Computed values

Mg3Ru2Ag in P4/mmm was studied in PBEsol+SOC, where its density of states N(E) averaged over approximately EF ± 0.2 eV equals 0.800 states/eV per atom, its maximum site-projected spin moment equals 0.704 μ_B and its largest orbital moment magnitude on any atom equals 0.040 μ_B.

Within LDA, hafnium(IV) silicate in P2_1/m is found to have a volume per atom of 10.3 Å3/atom. Measurements on HfSiO4 (I41/amd) find a volume of 10.73 Å³/atom (diffraction).

CsYHgF6 in P312 (+2% uniaxial strain along [0001]) was studied in r²SCAN, where its strain energy Es equals 0.364 meV atom⁻¹ and its longitudinal stress in uniaxial tension (+) or compression (−) equals 0.262 GPa.

CaY2Te3 in P-3m1 was studied in LDA, where its volume per atom equals 28.2 Å3/atom.

Within PBEsol, Rh4Ni in I4/m (at 5 GPa) is found to have a lowest zone-centre optic mode frequency (negative when imaginary) of 168.2 cm^-1.

HfZrS2Se2 in Cm (+3% uniaxial strain along [010]) was studied in r²SCAN+D3(BJ), where its lowest zone-centre optic mode frequency (negative when imaginary) equals 62.48 cm^-1.

Mg4SSe3 in Pmmm was studied in r²SCAN (remark: without LO-TO splitting), where its maximum zone-center phonon frequency (no LO-TO splitting) equals 302 cm^-1.

Within r²SCAN, Cu3TaS2Te2 in Cmm2 (-1.5% uniaxial strain along [010]) is found to have an a of 7.999 Å, a b lattice parameter of 8.174 Å, a unit-cell parameter c of 5.705 Å, a crystallographic density Dx of 6.152 g cm⁻³, a mean NN distance of 2.395 Å and a minimum first-shell distance around S of 2.305 Å.

Within r²SCAN, PdAuO2 in P6_3/mmc is found to have a volume per atom of 14.3 Å3/atom.

MgHg3SeTe3 in R3m was studied in SOGGA (remark: without LO-TO splitting), where its maximum zone-center phonon frequency (no LO-TO splitting) equals 258 cm^-1.

Within HSE12+SOC, CdHg3SeS2Te in Cm is found to have a theoretical band gap of 0.50 eV.

RuSn2 in I4/mcm was studied in r²SCAN, where its volume per atom equals 19.6 Å3/atom. When it is measured, the volume is 19.37 Å³/atom (diffraction).

Within PBEsol, Mg5S4Se in R3m is found to have a bulk modulus B of 55 GPa.

BeZnPbTe3 in Cc was studied in WC, where its theoretical minimum direct band gap equals 1.466 eV.

TaMo5 in Cmmm (under an applied pressure of 15 GPa) was studied in r²SCAN, where its volume per atom equals 15.2 Å3/atom.

Within r²SCAN+rVV10, orthorhombic silicon(IV) selenide is found to have a theoretical minimum direct band gap of 2.221 eV.

Within r²SCAN+SOC, Ti6InGa in P-6m2 is found to have a density of states N(E) averaged over approximately EF ± 0.2 eV of 0.814 states/eV per atom.

Within r²SCAN, Nb2TaMo4 in R3m is found to have a resistivity ρ at 300 K of 6.3 μΩ·cm.

AlNiP in I4/mmm was studied in PET-OMat-S (machine-learned potential), where its polycrystalline shear modulus in the Voigt-Reuss-Hill approximation equals 29.90 GPa, its Young's modulus (Voigt–Reuss–Hill average) equals 82.89 GPa, its C11 equals 176.0 GPa, its C12 equals 56.59 GPa, its C13 equals 99.93 GPa and its C33 equals 283.2 GPa.

Within LAK, VW in Amm2 (remark: doubtful) is found to have a density of states N(E) averaged over approximately EF ± 0.2 eV of 0.953 states/eV per atom.

Within HSE06, BeCd3STe3 in P3m1 is found to have a theoretical minimum direct band gap of 1.246 eV and a hole eff. mass (directional harmonic avg.) of 0.299 m0.

Within HSE06, SrPtP in P6_3/mmc is found to have a density of states N(E) averaged over approximately EF ± 0.2 eV of 0.386 states/eV per atom.

Within r²SCAN0, Ba2Sr2As2O in I4/mmm (keeping the Ba2Ca2As2O lattice) (remark: doubtful) is found to have a theoretical minimum direct band gap of 1.819 eV.

TiGe3Te8 in P2 was studied in HSE06, where its theoretical band gap equals 0.00 eV.